Calculated properties

We ran DFT-r2SCAN on alpha-PbO2 (Pbcn) and found that its maximum distance from Pb to its first-shell neighbors is 2.240 Å.
We ran DFT-r2SCAN on Co₄Cu₅Ni (P2/m) (-0.8% [100] uniaxial strain) and found that its near-Fermi-level density of states (DOS, window half-width ≈ 0.2 eV) is 0.649 states/eV per atom, its degree of spin polarisation around EF is -55.09 %, its maximum site-projected spin moment is 1.920 μ_B, its energy relative to the unstrained structure is 0.516 meV/atom and its uniaxial tensile stress (negative in compression) is -1.750 GPa.
When MgAuCl3 (R-3) (on the lattice of MgAgCl3) is calculated with B3LYP, the theoretical smallest valence-to-conduction band gap at the same k-point is 4.032 eV.
We ran DFT-HSE06 on ordered Sn₀.₂₅Ge₀.₅Si₀.₂₅S₂ (P4̄) (at the lattice parameters of SnGe₂SiSe₈) and found that its theoretical band gap is 3.4 eV.
Experiment gives unstrained PdSe2 (Pbca) a volume of 21.20 Å³/atom (diffraction). When 1T-palladium diselenide (-1.2% [0001] uniaxial strain) is calculated with revTPSS, the volume is 20 Å³/atom.
When Ti4FeZn (P4/mmm) is calculated with r2SCAN-L, the near-Fermi-level density of states (DOS, window half-width ≈ 0.2 eV) is 0.652 states/eV per atom.
When Ca₂MgO₃ (Immm) is calculated with DFT-PBEsol, the bulk modulus is 124 GPa.
We ran DFT-r2SCAN on BaClO₆Rh (P312) and found that its bulk modulus is 104 GPa.
We ran MS1 on CuCdF5 (C2/m) (remark: doubtful: it includes the strain energy of another functional's geometry) and found that its E_f is -1.7 eV/atom.
We ran rev-vdW-DF2 on zirconium(IV) molybdate (ZrMo₂O₈) (P3̄m1) (uniaxially strained by +2% along [11̄00], zero transverse strain) and found that its effective mass of electrons is 0.85 m₀.
When a sheet of titanium disulphide (TiS₂) is calculated with DFT-r2SCAN, the theoretical band gap is 0.4 eV.
We ran MACE-MPA-0 (machine-learned potential) on ordered Mg₀.₂₅Zn₀.₇₅Co (P4/mmm) (remark: doubtful: it relaxed to a cell whose proportions differ from the given one's by over 8%; without LO-TO splitting) and found that its ω_max(Γ) is 323 1/cm.